| Compound | Space group | Case | Functional | Remark | Result | lab value |
|---|---|---|---|---|---|---|
| InGaNSb | P3m1 | constrained to the InAlNSb lattice | DFT-r2SCAN | doubtful | Fermi-surface average of vF 4.359 10⁵ m/s | - |
| bcc Al | - | - | DFT (LDA) | - | density of electronic states g(E) within roughly 0.2 eV on either side of the Fermi level 0.418 states/eV per atom; Fermi-surface average of vF 16.18 10⁵ m/s | - |
| Bi2Te | P4/nmm | - | PBE+D3(BJ) | - | enthalpy of formation 0.0 eV atom⁻¹ | - |
| sylvanite (AuAgTe4) | - | (100) in-plane biaxial strain of -1.5% | DFT-PBEsol | - | unit cell dimension a 8.918 Å; cell length b 4.301 Å; lattice parameter c 9.953 Å; density 8.542 g cm⁻³; average nearest-neighbor distance 2.702 Å; shortest Ag nearest-neighbour distance 2.734 Å | AuAgTe4 (P2/c): b = 4.478 Å (X-ray structure refinement, on the paper's own axes); unstrained AuAgTe4 (sylvanite, P2/c): density = 8.17 g/cm³ (calculated from lattice constants, X-ray cell) |